Formula  Space group  System  Functional  Remark  Result  expt.
orthorhombic Tl2TiO3  #62  -  r2SCAN meta-GGA  -  enthalpy of formation -2.08 eV per atom  -
Sm3Fe4ThO12  Pm  -  HSE06 hybrid DFT  -  cell volume per atom 11.7 Å^3/atom  -
rhombohedral GaCrV2O6  #146  start: HSE06  G₀W₀@HSE06  -  G0W0 quasiparticle band gap with an HSE06 starting point 2.99 eV; minimum direct quasiparticle gap within a single spin channel (G_0W_0, HSE06 starting point) 3.01 eV; energy separation between spin-up and spin-down conduction band minima from one-shot GW on HSE06 0.79 eV; energy separation between spin-up and spin-down valence band maxima from one-shot GW on HSE06 1.27 eV  -
hexagonal KAc3SnS7  #173  -  r²SCANh  -  calculated E_gap 3.31 eV  -
monoclinic La3(CN2)4Br  #11  -  r²SCAN+rVV10  -  magnetization M 0.00 μB per atom  -
rhombohedral Lu9Al7O24  #167  -  HSE06 hybrid DFT  -  cell volume per atom 11.6 Å^3/atom  -
rhombohedral tricalcium divanadate (Ca3V2O8)  #166  -  HSE06 hybrid DFT  -  calculated E_gap 5.04 eV  Ca3V2O8 (R3c): optical gap 3.5 eV (fundamental absorption boundary, optical absorption)
orthorhombic titanium disulphide (TiS2)  #72  -  r²SCAN+rVV10  -  cell volume per atom 27.1 Å^3/atom  TiS2 (C2/m): volume 39.12 Å³/atom (diffraction)
monoclinic KMn2Se3  #12  -  r²SCAN+rVV10  -  maximum magnetic moment on an individual atom 3.99 μB; μ_0M_s 0.00 T  -
orthorhombic KSiON  #29  -  HSE06 hybrid DFT  -  calculated lowest direct bandgap 5.63 eV  -
Eu4Se3F4  Amm2  -  r2SCAN meta-GGA  the magnetic order is undecided  magnetization M 0.00 μB per atom  -
CrRh2VO6  Pc  -  r²SCAN+U  -  volumetric mass density 6.56 g/cm³; energy relative to competing phases 26 meV per atom  -